First-principles data

- antimony trifluoride in #217: r2SCAN+D4 V/N 20 A^3/atom [experiment: SbF3 (Ama2): volume = 16.76 Å³/atom (diffraction)]